Computed values

Within PBEsol, a neutral Co-on-Ni antisite in FeCo2NiB2 [Cm] (36 atoms/cell) is found to have a density of states within about 0.4 eV of the Fermi level of 1.009 states/eV per atom, a spin polarisation near the Fermi level of -42.37 %, a net spin moment of the cell of 23.25 μB and a largest spin moment on one atom of 1.856 μB.
the Sc3In2N5 (100) surface [C2/m] (t_film = 4.6 Å) was studied in HSEsol, where its theoretical band gap equals 0.00 eV.
the Al4PAs3 (010) surface [Cm] (t_film = 7.9 Å) was studied in PBE0@PBE, where its ionization energy equals 6.35 eV.
the InGa2Al2P5 (100) surface [Imm2] (t_film = 5.8 Å) was studied in LDA, where its surface energy equals 1.03 J/m2.
A (101) film of copper(II) oxide (CuO) (about 8 Å thick, with sulfur in place of the outermost oxygen) was studied in PBEsol, where its net magnetic moment equals 0.04 μB/atom.
Ru5Si3 [Pbam] was studied in LDA, where its volume equals 12.6 Å³/atom.
TiTaO4 [I41md] was studied in r2SCAN, where its density of states within about 0.4 eV of the Fermi level equals 0.296 states/eV per atom, its spin polarisation near the Fermi level equals 75.96 % and its largest spin moment on one atom equals 0.597 μB.
Within PBE, the β-zirconium monosilicide (001) surface [Cmcm] (t_film = 17.0 Å) is found to have a mean distance to the nearest neighbour of 2.584 Å, a distance between the film's outermost nuclei of 15.23 Å and a shortest distance between two atoms of 2.432 Å.
Within PBEsol, the Fe2Co5 (100) surface [C2/m] (t_film = 4.1 Å) is found to have a density of states within about 0.2 eV of the Fermi level of 0.928 states/eV per atom, a spin polarisation near the Fermi level of -66.34 % and a largest spin moment on one atom of 2.773 μB.
Within PBE, W2HfTiO8 [Pmmm] is found to have a formation energy of -2.57 eV/atom.
GaAl2InO6 [Cm] was studied in PBE (remark: doubtful), where its hole mass (harmonic mean over directions) equals 4.666 m_e.
the Cd4SSe3 (010) surface [Cm] (t_film = 8.7 Å) was studied in PBE, where its electron affinity equals 4.32 eV.
The neutral C vacancy (next to 5 Hf and 1 Zr) in Hf3Zr2C2N3 [Cm] (vs. pure elements, 30 atoms/cell) was studied in r2SCAN (remark: doubtful: it includes the strain energy of another functional's geometry), where its formation energy equals 2.49 eV.
Within PBE, a neutral Ga-on-In antisite (site 1 of 2) in In2GaSb3 [P3m1] (vs. pure elements, 24 atoms/cell) is found to have a formation energy of -0.05 eV.
boron nitride (BN) [P-6m2] was studied in PBE (remark: doubtful: it includes the strain energy of another functional's geometry), where its formation energy equals -1.24 eV/atom. In experiments on BN (hexagonal, P63/mmc), the formation enthalpy is -254.4 kJ/mol (298 K).
A neutral Ga vacancy in ZnGaPS [R3m] (28-atom cell) was studied in HSE06, where its theoretical widest gap near the Fermi level equals 1.269 eV, its theoretical gap between filled and empty levels equals 0.613 eV, its net spin moment of the cell equals 3 μB and its largest spin moment on one atom equals 0.361 μB.
Within MACE-MPA-0 (machine-learned potential), L12 FeNi3 is found to have a volume of 11.2 Å³/atom. Experimentally, it has a volume of 11.14 Å³/atom (diffraction).
The neutral Ag vacancy in MgAg2Cd [Fm-3m] (vs. pure elements, 32 atoms/cell) was studied in SevenNet-l3i5 (machine-learned potential), where its formation energy equals 0.48 eV.
Within PET-MAD-S 1.6 (machine-learned potential), Sc3InAlN5 [I4mm] is found to have a lowest optical phonon at the zone centre (negative if imaginary) of -151.9 cm⁻¹.
Within PBE, the hexagonal close-packed technetium (10-10) surface (t_film = 9.4 Å) is found to have a density of states within about 0.2 eV of the Fermi level of 1.080 states/eV per atom.
Within PBEsol, cassiterite (stannic oxide) is found to have a theoretical smallest direct gap of 0.837 eV. In the lab, SnO2 (P42/mnm) shows a band gap of 3.6 eV (n-type).
Within r2SCAN, the (110) surface of rock-salt InSe [Fm-3m] (8.4 Å film) (remark: doubtful: it includes the strain energy of another functional's geometry) is found to have a surface energy of 0.24 J/m2.
IrCoAl2 [P4/mmm] was studied in PBEsol, where its volume equals 12.4 Å³/atom.
A sheet of α-stannous oxide (4L) was studied in PBE+D3(BJ), where its ionization energy equals 4.20 eV. When SnO (P4/nmm) is measured, the ionisation energy is 4.65 eV (film, p-type, measured in air, photoelectron spectroscopy in air).
Within MS2, Ge on the Ga site (site 1 of 2) in Ga2InP3 [P3m1] (on 1 of 8 sublattice sites) (remark: doubtful: it includes the strain energy of another functional's geometry) is found to have a substitution energy of 1.55 eV.
Within PBEsol, the (001) surface plane of titanium monoaluminide (TiAl) [C2/m] (t_film = 8.6 Å) is found to have a work function of 3.84 eV.
the RbTlTe (010) surface [Pnma] (t_film = 7.7 Å) was studied in PET-OMat-S (machine-learned potential), where its surface energy equals 0.15 J/m2.
yttrium orthoniobate (YNbO4) [P2/c] was studied in vdW-DF-cx (remark: doubtful: it includes the strain energy of another functional's geometry), where its formation energy equals -3.37 eV/atom.
Within PBE+D3(BJ), neutral interstitial Br in Bi2BrI5 [Cm] (vs. pure elements, 24 atoms/cell) (remark: doubtful) is found to have a formation energy of 0.38 eV.
Within MS2, the (110) surface of FeMn [Pm-3m] (5.9 Å film) is found to have a net magnetic moment of 2.47 μB/atom.
A sheet of alpha-GeSe [Pnma] (2 layers) was studied in PBE0@PBE, where its electron affinity equals 3.03 eV. When GeSe (Pnma) is measured, the electron affinity is 4.27 eV (ionisation energy less the band gap).
A sheet of Sn4S3Se5 [Pm] (1 layer) was studied in PET-OMAD-S+D3(BJ) (machine-learned potential), where its formation energy equals -0.31 eV/atom.